| Compound | Space group | Functional | Remark | Result | experimental value |
|---|---|---|---|---|---|
| double perovskite Ba2MgWO6 | Fm-3m | PBE+D3 | of the electrons alone, at long wavelengths | refractive index 2.13; Δn 0.000 | - |
| alpha-KNO3 | Pnma | HSE06 | of the electrons alone, at long wavelengths | refractive index 1.41; Δn 0.149 | refractive index 1.335 (at 589 nm, lower of two listed indices), size of the birefringence 0.172 (niter, single crystal, at 589 nm) |
| powellite (CaMoO4) | - | revPBE | - | bulk elastic modulus 63 GPa | bulk modulus 81.5 GPa (scheelite, 298 K, isothermal, K' fixed at 4, high-pressure X-ray diffraction) |
| pyrite-type SiAs2 | #205 | PBE+D3 | - | cell volume per atom 18.1 Å³ per atom | volume 18.21 Å³/atom (diffraction) |